Calculations on In2Sc2Se5S (No. 8) (in the unit cell of Y2In2Se5S) with rVV10 (remark: without LO-TO splitting) yield a maximum zone-center phonon frequency (no LO-TO splitting) of 256 cm-1.
With GGA-PBEsol, we obtain for SrAg4Sb2 (R-3m) (+3% uniaxial strain along [11-20]) a DOS within ~0.2 eV of EF of 0.158 states/eV per atom, a total energy per atom referenced to zero strain of 2.369 meV/atom and a uniaxial stress (tension positive) of 1.528 GPa.
With PET-OMat-S (machine-learned potential), we obtain for AgAlSn (F-43m) a longitudinal sound velocity vl (polycrystalline) of 3.455 km s⁻¹, an aggregate shear-wave velocity VS of 1.140 km s⁻¹ and a Debye temperature (elastic) of 136.8 K.
With HSE, we obtain for Co2MnNiB2 (Fmm2) (+2.25% shear strain between [001] and [100]) a DOS within ~0.2 eV of EF of 0.141 states/eV per atom, a spin polarization near EF of 62.89 %, a largest atomic spin magnetic moment of 3.630 Bohr magnetons, a total energy per atom referenced to zero strain of 1.984 meV/atom and a shear stress component of 3.068 GPa.
Calculations on VNb2TiN4 (No. 25) with r²SCAN yield a bulk resistivity at room temperature of 38.9 uOhm cm.
With r²SCAN+SOC, we obtain for TlPS2Se2 (No. 1) (in the unit cell of InPS2Se2) a calculated band gap Eg of 1.41 eV.
Calculations on hexagonal MoP ([0001]–[11-20] shear strain: +4.5%) with r²SCAN yield a lowest optical-branch frequency at the BZ center (negative for an imaginary mode) of 362.7 cm-1, an electron-phonon coupling constant λ of 0.288 and an electronic mean free path ℓ at 300 K of 10.24 nm.
Calculations on AlGaSe3 (No. 161) (in the unit cell of GaAlS3) with HSE yield a calculated minimum direct energy gap of 2.240 eV.
Calculations on InScYb2O (No. 123) with PBEsol+SOC yield a DOS within ~0.2 eV of EF of 0.487 states/eV per atom.
With r²SCAN, we obtain for AlYO3 (No. 185) (remark: doubtful) a harmonic mean of the directional hole effective masses of 1.640 m_0.
Calculations on Ag2Zr (No. 139) with r²SCAN yield an atomic volume of 18.8 Å³/atom.
Calculations on wurtzite ZnO (No. 186) with GGA-PBEsol yield an atomic volume of 11.9 Å³/atom. As measured, it has a volume of 11.90 Å³/atom (293 K, diffraction).
Calculations on SnKFI2 (No. 11) (under biaxial strain of +1.5% in the (001) plane) with r²SCAN yield a calculated band gap Eg of 2.86 eV.
Calculations on Au2AgPS4 (No. 121) with GGA-PBEsol yield a lowest optical-branch frequency at the BZ center (negative for an imaginary mode) of -41.49 cm-1.
Calculations on In2Br5Cl (No. 1) with LDA (remark: doubtful: it includes the strain energy of another functional's geometry) yield a ΔE_mix vs. C2/m InCl3 and C2/m InBr3 of 1.068 meV/atom.
Calculations on IrMoV2 (No. 123) with MACE-MPA-0 (machine-learned potential) (remark: without LO-TO splitting) yield a maximum zone-center phonon frequency (no LO-TO splitting) of 243 cm-1.
Calculations on InAuTi (No. 216) with PET-OMAD-S+D3(BJ) (machine-learned potential) yield a B0 of 127 GPa.
With r²SCAN+D3(BJ), we obtain for Bi3SbSSeTe4 (No. 8) (remark: doubtful: the cell and its end members may not have kept one structure) a ΔE_mix vs. Cm Sb4SSeTe4 and Cm Bi4SSeTe4 of 9.599 meV/atom.
With r²SCAN, we obtain for Al3NiRu2 (No. 164) (at a pressure of 5 GPa) a DOS within ~0.2 eV of EF of 0.211 states/eV per atom.
With PBEsol+D3(BJ), we obtain for BeBaSbH (No. 156) a calculated band gap Eg of 1.32 eV.
With PET-OMAD-S (machine-learned potential), we obtain for Al3Pd2Sc3Si (No. 189) (remark: without LO-TO splitting) a maximum zone-center phonon frequency (no LO-TO splitting) of 340 cm-1.
With PBEsol+DMFT, we obtain for AuCoBa2N (No. 123) (at a pressure of 3 GPa) a largest long-lived d-shell local moment in the paramagnetic state of 0.792 Bohr magnetons, a max. instantaneous d moment of 1.667 Bohr magnetons and a ratio of the quasiparticle effective mass to the band mass of 2.047.
With HSE, we obtain for H2Pb2Se2BrCl (Cm) (remark: doubtful: it includes the strain energy of another functional's geometry) a ΔE_mix vs. C2/m HPbSeBr and C2/m HPbSeCl of -0.517 meV/atom.
With GGA-PBEsol, we obtain for BaPt2Au4 (I4/mmm) a B0 of 140 GPa.
With rev-vdW-DF2, we obtain for B3 BeSe a heat of formation of -0.84 eV atom⁻¹.
Calculations on CuZrGeSi (No. 129) with LDA yield a DOS within ~0.2 eV of EF of 0.411 states/eV per atom.
Calculations on Pb4MgTeSe4 (I4/m) with TM yield a harmonic mean of the directional hole effective masses of 0.303 m_0.
Calculations on PbZn2Te3 (Imm2) with GAM yield a harmonic mean of the directional hole effective masses of 0.417 m_0.
With r²SCAN, we obtain for Ta4Al (I4/m) a DOS within ~0.2 eV of EF of 0.685 states/eV per atom, a polarization-averaged intraband plasma energy of 3.527 eV, a Drude ħω_p (ab-plane component) of 3.248 eV, a c-axis Drude plasma frequency of 4.027 eV, a direction-averaged resistivity scaling figure of merit (ρ0λ) of 16.45 10⁻¹⁶ Ω m² and an in-plane ρλ product of 19.10 10⁻¹⁶ Ω m².
With TPSS, we obtain for L10 FeNi (No. 123) ([001]–[100] shear strain: +3.6%) a DOS within ~0.2 eV of EF of 0.606 states/eV per atom, a Fermi-surface average of vF of 4.750 10⁵ m/s, a spin polarization near EF of -43.70 %, a largest atomic spin magnetic moment of 2.634 Bohr magnetons, a total energy per atom referenced to zero strain of 6.325 meV/atom and a shear stress component of 5.064 GPa. As measured, unstrained Fe0.5Ni0.5 (alloy, Fm-3m) has an ordered moment of 2.54 μB (single crystal, for Fe, 300 K, disordered, neutron scattering).
Calculations on cubic MgRbCl3 (+1% (110) biaxial strain, out-of-plane dimension fixed) with r²SCAN+D4 (remark: without LO-TO splitting) yield a maximum zone-center phonon frequency (no LO-TO splitting) of 265 cm-1.
With GGA-PBEsol, we obtain for BaSrZrPdO6 (F-43m) (remark: doubtful: the cell and its end members may not have kept one structure) a ΔE_mix vs. Fm-3m Ba2ZrPdO6 and Fm-3m Sr2ZrPdO6 of 3.971 meV/atom.